DFT results

Calculations on the nickel niobium sulfide NiNb6S14 (R3, #146) with r²SCAN+rVV10 yield a density ρ of 4.38 g/cc, an energy relative to the most stable decomposition products of 69 meV per atom and an E_coh of 5.26 eV/atom.
Calculations on the (0001) surface plane of palladium indium boride Pd8InB (P-3m1, #164) with PBEsol yield a surface energy σ of 1.43 J/m2.
Calculations on Ca2SnO4 (dicalcium stannate) (Pbam, #55) with r²SCAN+rVV10 yield a bulk elastic modulus of 136 GPa. In the lab, it shows a bulk modulus of 125 GPa (orthorhombic Pb2PtO4-type, 300 K, high-pressure synchrotron powder XRD).
Calculations on Ag2ZnBe3Al2Te8 (P-4, #81) with HSE06 yield a p-type Fermi surface complexity factor calculated with the HSE06 hybrid functional of 1.5, a m_h* in the lightest direction (HSE06) of 0.48 m_e, a largest principal hole effective mass (HSE06) of 0.53 m_e, a minimum vertical separation between the two highest valence bands near the VBM (HSE06) of 0.01 eV, an assured N_v*K* for holes (HSE06) of 1.5 and an assured HSE06 hole DOS effective mass of 0.69 m_e.